- Al2CuZr in P4/mmm, #123: SCAN volume per atom 16.1 A^3/atom
- wurtzite BP: PET-OMAD-S (machine-learned potential) volume per atom 11.6 A^3/atom [observed: BP (F-43m): volume = 11.77 Å³/atom (diffraction)]
- Ba3SiSe3SO in Cm, #8: DFT (PBEsol) volume per atom 28.8 A^3/atom
- AgAuIn2S4 in I-4: WC volume per atom 23.8 A^3/atom
- SnMgF6 in Fm-3m, #225: hybrid DFT (HSE06) volume per atom 15.4 A^3/atom
- GaPdTiLi in F-43m, #216: PET-OMAD-S (machine-learned potential) volume per atom 14.0 A^3/atom
- AlSiCN in P3m1, at 8 GPa: DFT (r2SCAN) volume per atom 10.0 A^3/atom
- WGe2 in P6222: LAK volume per atom 15.3 A^3/atom
- SnZnNa2SeTe3 in Cm, #8: vdW-DF2 volume per atom 37.1 A^3/atom
- TaAl3 in P63/mmc: vdW-DF3-opt2 volume per atom 16.1 A^3/atom [observed: TaAl3 (I4/mmm): volume = 15.75 Å³/atom (293 K, diffraction)]
- CuCdLa2Si2 in P-6m2, #187: DFT (LDA) volume per atom 21.8 A^3/atom
- Mo2ZrHfSi2 in Cm, #8: vdW-DF-cx volume per atom 16.3 A^3/atom
- Ca2In2S5 in P-3m1, -1.6% biaxial strain in the (0001) plane: r2SCAN+D3(BJ) volume per atom 24.4 A^3/atom
- Ni4PdCo in P3m1, #156, +2.4% uniaxial strain along [11-20]: DFT (PBEsol) volume per atom 11.3 A^3/atom
- Hf2YN3 in I4/mmm, #139: optB88-vdW volume per atom 12.5 A^3/atom
- GaAl4N2As3 in I-4m2: DFT (LDA) volume per atom 16.4 A^3/atom
- DyGeTe3 in P-31m, #162: rVV10 volume per atom 34.2 A^3/atom
- ilmenite TiNiO3, +4.5% uniaxial strain along [1-100]: r2SCAN+rVV10 (remark: not the ground state) volume per atom 10.1 A^3/atom [observed: unstrained TiNiO3 (R-3): volume = 10.11 Å³/atom (diffraction)]
- ZrFeRhGa in F-43m, at 12 GPa: DFT (r2SCAN) volume per atom 13.8 A^3/atom
- K2SCl6 in Fm-3m, #225: PET-OMAD-S (machine-learned potential) volume per atom 24.9 A^3/atom
- RhCu in I41/amd: SevenNet-l3i5 (machine-learned potential) volume per atom 13.1 A^3/atom
- Be2ZnCdSe4 in Pc: MACE-MPA-0 (machine-learned potential) volume per atom 21.7 A^3/atom
- Pb2ZnMgAs4 in I-4, #82, +1.2% uniaxial strain along [100]: DFT (r2SCAN) volume per atom 28.0 A^3/atom
- Be6Te5O in P31m, #157: PET-OMAD-S (machine-learned potential) volume per atom 18.7 A^3/atom